magnesium iodide, nanosheet, uniaxial ΔL/L0 = +0.8% along the in-plane direction orthogonal to a shortest lattice vector by DFT (PBEsol) => electron affinity (EA) 2.81 eV
Zn2Te3O8 in C2/c by MACE-MPA-0 (machine-learned potential) => average volume per atom 15.5 Å^3/atom; vs expt.: volume 14.82 Å³/atom (diffraction)
AuCd in P6_3/mmc by DFT (PBE) => average volume per atom 23.1 Å^3/atom; vs expt.: AuCd (Pm-3m): volume 18.30 Å³/atom (diffraction)
BaMnO2 in R-3m by DFT (PBE) => formation energy from the elements -1.66 eV/atom
bismuth tantalate in I4_1/amd by MACE-MPA-0 (machine-learned potential) => average volume per atom 16.1 Å^3/atom; vs expt.: BiTaO4 (Pnna): volume 13.72 Å³/atom (diffraction)
InGaSeTe in R3m by r2SCAN+D3(BJ) => formation energy from the elements -0.54 eV/atom
LaLuO3 in I4/mcm by DFT (PBE) (remark: without LO-TO splitting) => top zone-centre optical mode 741 cm^-1
BInSb2 in P-4m2, (100)-plane biaxial strain: +2% by PBE+D4 => average volume per atom 26.4 Å^3/atom
KNaNiF4 in Fmm2, +2% biaxial strain in the (110) plane by DFT (PBE) => magnetic moment per atom 0.00 μ_B/atom
Al15Co7Ti8 in Imm2 by DFT (PBE) => formation energy from the elements -0.55 eV/atom
ordered Hf0.5Zr0.5O2 in P2_1/c by DFT (PBEsol) => average volume per atom 12.6 Å^3/atom
AlGaIn2O6 in Cm, (001)-plane biaxial strain: +3% by SevenNet-0 (machine-learned potential) => ΔE vs. the undeformed cell 13.01 meV atom⁻¹, direction-averaged in-plane stress σip (positive for tension) 5.877 GPa